Calculated properties

| compound | symmetry | system | measured | method | remark | result |
|---|---|---|---|---|---|---|
| orthorhombic CoNiGeSi | Pmc2₁ | +3% uniaxial deformation along [100], cell otherwise fixed | - | PBE | - | mean nearest-neighbor separation 2.324 Å; distance from nickel to the closest atom in its first coordination shell 2.305 Å; longest Ni bond length in the first coordination shell 2.841 Å |
| hexagonal BP | P6̄m2 | - | BP (phase not stated): formation enthalpy = -27.6 kcal/mol, or -0.598 eV/atom (298 K, crystalline, fluorine bomb calorimetry) | PET-OMat-S (machine-learned potential) | doubtful: it includes the strain energy of another functional's geometry | enthalpy of formation -0.02 eV/atom |
| rhombohedral AsI₃ | R3̄ | +1.6% uniaxial deformation along [11̄00], cell otherwise fixed | unstrained AsI3 (R-3): band gap = 2.08 eV (293 K, indirect, optical absorption) | r2SCAN+D3(BJ) | - | calculated VBM–CBM gap 2.35 eV |
| tetragonal BaCd₂PAs | P4mm | - | - | PET-OMat-S+D3(BJ) (machine-learned potential) | - | enthalpy of formation -0.45 eV/atom |
| monoclinic Ga₅AlP₅As | Cm | biaxially strained by -0.5% in the (001) plane | - | vdW-DF2 | doubtful | CBM effective mass 0.28 mₑ |
| tetragonal Sc₂InAlN₄ | P4/mmm | - | - | GW (G₀W₀@PBE) | - | calculated VBM–CBM gap 1.83 eV |
| rhombohedral EuSrSeTe | R3m | -4.5% strain applied along the [0001] axis | - | SCAN | - | net magnetic moment μ 1.75 μB/atom |
| InAlN2 | P3m1 | - | - | PBE | - | a-axis lattice constant 3.336 Å; lattice parameter c 5.499 Å; density ρ 5.319 g/cc; mean nearest-neighbor separation 1.967 Å; distance from nitrogen to the closest atom in its first coordination shell 1.876 Å; longest N bond length in the first coordination shell 2.202 Å |
| Sc3InAl2N6 | Cm | - | - | r2SCAN+D3(BJ) | doubtful | hole effective mass m_h* harmonically averaged over directions 0.690 mₑ |
| NaMgSb | P4/nmm | -2.4% biaxial strain in the (001) plane | - | PBE0@PBE | - | calculated lowest direct band-gap energy E_dir 2.369 eV |
| rutile TiO₂ | P4₂/mnm | +4.5% strain applied along the [110] axis | - | MACE-MPA-0 (machine-learned potential) | - | energy relative to the unstrained structure 21.97 meV per atom; uniaxial normal stress (compression negative) 13.75 GPa |
| tetragonal MnFeSb | P4/nmm | - | - | PBE | - | average volume per atom 16.2 Å3/atom |
| hexagonal NiFe | P6̄m2 | - | NiFe (P4/mmm): volume = 11.49 Å³/atom (diffraction) | PBEsol | - | average volume per atom 10.7 Å3/atom |
| trigonal WVN₂ | P3m1 | - | - | revPBE | - | electronic DOS in a window of about ±0.2 eV centered on the Fermi energy 0.863 states/eV per atom |
| trigonal NiTeSe | P3m1 | - | - | PBEsol | - | electronic DOS in a window of about ±0.2 eV centered on the Fermi energy 0.482 states/eV per atom; mean magnitude of the group velocity on the Fermi surface 5.646 10⁵ m/s |
| orthorhombic Ge₂CO₆ | C222 | lattice parameters set to Si₂CO₆ values | - | PBE | - | mean nearest-neighbor separation 1.518 Å |
| ZrAs2 | Pnma | +3% biaxial strain in the (100) plane | - | PBE | - | calculated VBM–CBM gap 0.00 eV |
| cubic BAs | F4̄3m | lattice parameters set to BP values | - | r2SCAN | - | mean nearest-neighbor separation 1.962 Å; mean distance between the arsenic site and the 4 closest atoms 1.962 Å |
| orthorhombic Cr₂CdBi | Fmmm | - | - | PBE | - | enthalpy of formation 0.46 eV/atom |
| hexagonal FeNiP | P6̄2m | - | - | LDA | - | electronic DOS in a window of about ±0.2 eV centered on the Fermi energy 0.612 states/eV per atom; spin polarisation of the electronic states near the Fermi level -66.29 %; highest spin moment of any atom 1.282 Bohr magnetons |
| Ga4As3Sb | Pmm2 | - | - | CHGNet 0.3.0 (machine-learned potential) | - | average volume per atom 25.2 Å3/atom |
| monoclinic WMoGeSi₃ | Cm | (001) in-plane biaxial strain of +3%, no out-of-plane cell relaxation | - | PBE | - | electronic DOS in a window of about ±0.2 eV centered on the Fermi energy 0.171 states/eV per atom; energy relative to the unstrained structure 36.93 meV per atom; half-trace of the in-plane stress tensor (compression negative) 12.77 GPa |
| ZrSiC2 | P3m1 | - | - | HSE06@PBE | - | calculated VBM–CBM gap 1.29 eV |
| monoclinic Ag₅PdSn₂ | Pm | - | - | PET-OMat-S (machine-learned potential) | - | lowest zone-center optical phonon frequency (negative if imaginary) 59.59 cm-1 |